Simulation summary

SevenNet-0 (machine-learned potential) gives orthorhombic B$_{6}$AlPSb$_{6}$ (Imm2, orthorhombic) a lowest optical-branch frequency at the BZ center (negative for an imaginary mode) of 47.42 1/cm.
PBEsol+SOC gives CuAu-type PtNi a mean density of states in a window of roughly ±0.4 eV centred on E$_{F}$ of 1.558 states/eV per atom, a maximum site-projected spin moment of 0.554 μ_B and a maximum absolute site-resolved orbital moment m$_{orb}$ of 0.059 μ_B. As measured, Ni0.5Pt0.5 (alloy, Fm-3m) has an ordered moment of 0.28 μB (for Ni, magnetic diffuse neutron scattering).
HSE06+D3(BJ) gives C13H9NSe (P212121) (at 4 GPa) (remark: doubtful: the cell isn't fully relaxed; without LO-TO splitting) an ω$_{max}$(Γ) of 3284 1/cm.
r2SCAN+rVV10 predicts that monoclinic AgCrP$_{2}$S$_{6}$ (P2/c, monoclinic) (remark: not the ground state) has a minimum first-shell distance around Cr of 2.417 Å and a longest Cr bond length in the first coordination shell of 2.442 Å.
LAK predicts that MgSiO$_{3}$ post-perovskite (at 4.5 GPa) has a R at 589 nm of 7.156 %, a refractive index at a wavelength of 589 nm of 1.730, an imaginary refractive index (589 nm) of 0.000, a refractive index at a wavelength of 193 nm of 1.917 and an imaginary refractive index (193 nm) of 0.006. Experiment gives MgSiO3 (enstatite) at ambient pressure a refractive index of 1.66 (at 589 nm, single listed value).
SevenNet-l3i5+D3(BJ) (machine-learned potential) gives cubic Na$_{3}$SbTe$_{4}$ (I$\bar{4}$3m, cubic) an average volume per atom of 29.4 Å^3/atom.
HSEsol gives hexagonal GeC (P6$_{3}$/mmc, hexagonal) a theoretical bandgap energy of 0.99 eV.
GW (G0W0@HSE06) gives Cd2HgS3 (Imm2) a theoretical smallest direct gap of 1.697 eV.